crystal  symmetry  functional  remark  V/N [Å^3/atom]  measured
CaH4CdO4  P2/m  SevenNet-0+D3(BJ) (machine-learned potential)  -  10.3  -
LaIr3  R-3m  GGA-PBEsol  -  18.1  -
monoclinic CsSrBr3  Cm, No. 8  PET-MAD-S 1.6 (machine-learned potential)  doubtful  42.5  -
rhombohedral BiSbSeTe2  R3m, No. 160  PET-OMAD-S+D3(BJ) (machine-learned potential)  -  28.9  -
tetragonal CoNiAl2  P4/mmm, No. 123  r²SCAN  -  11.5  -
orthorhombic CuSn4  Ccce, No. 68  PET-OMAD-S (machine-learned potential)  -  23.3  -
orthorhombic Mg3PAs  Cmme, No. 67  PBE+D3(BJ)  -  21.9  -
tetragonal ordered Sc0.5In0.5N  P4/mmm, No. 123  r²SCAN  -  12.0  -
KNaTa2O6  R3  r²SCAN  -  14.0  -
cubic ZnS2  Pa-3, No. 205  MACE-MPA-0 (machine-learned potential)  -  18.3  -
orthorhombic WCrSi4  Cmmm, No. 65  GGA-PBE  -  12.9  -
wurtzite HgS  -  GGA-PBE  -  26.9  HgS (F-43m): volume 25.05 Å³/atom (diffraction)
orthorhombic InTaO4  Cmcm, No. 63  PET-OMAD-S (machine-learned potential)  -  14.8  InTaO4 (P2/c): volume 11.98 Å³/atom (diffraction)
TaNbC2  C2/m  GGA-PBEsol  -  11.0  -
tetragonal RuNiAl2  P4/mmm, No. 123  SevenNet-l3i5 (machine-learned potential)  -  13.1  -
monoclinic CSi3  P2/m, No. 10  GFN1-xTB (tight binding)  -  16.4  -
orthorhombic ordered SnS1.5Se0.5  Pmn21, No. 31  PBE+D3(BJ)  -  23.3  -
TaW2Mo2  C2/m  GGA-PBEsol  -  15.9  -
InN  F-43m  r²SCAN  -  15.7  InN (P63mc): volume 15.39 Å³/atom (diffraction)
BN  F-43m  GGA-PBEsol  -  5.9  volume 5.91 Å³/atom (diffraction)
hexagonal NaLiBa6N2  P-6m2, No. 187  GGA-PBEsol  -  40.4  -
orthorhombic PtPdRu2Ni2Si3  Amm2, No. 38  GGA-PBE  -  13.2  -
hexagonal TaPbSe2  P-6m2, No. 187  SevenNet-0 (machine-learned potential)  -  24.9  volume 23.96 Å³/atom (diffraction)
LaTi2BiO6  Pmm2  MACE-MPA-0 (machine-learned potential)  -  14.5  -
Mo  Im-3m  GGA-PBE  -  15.9  volume 15.58 Å³/atom (diffraction)
YScNb2O8  P2  GGA-PBEsol  -  11.6  -
ZrGa2  Cmmm  GGA-PBE  -  18.0  volume 17.69 Å³/atom (diffraction)
tetragonal ZrNbO4  P-4m2, No. 115  GGA-PBEsol  -  10.7  -
cubic Ag3NbS4  P-43m, No. 215  r²SCAN  -  27.6  -
VN  P63/mmc  GGA-PBE  -  8.7  VN (Fm-3m): volume 8.77 Å³/atom (diffraction)
monoclinic TeSe  C2, No. 5  PBEsol+D3(BJ)  doubtful: it relaxed to a cell whose proportions differ from the given one's by over 8%  26.1  -
Ge2As2O  Cmc21  MACE-MPA-0 (machine-learned potential)  -  22.4  -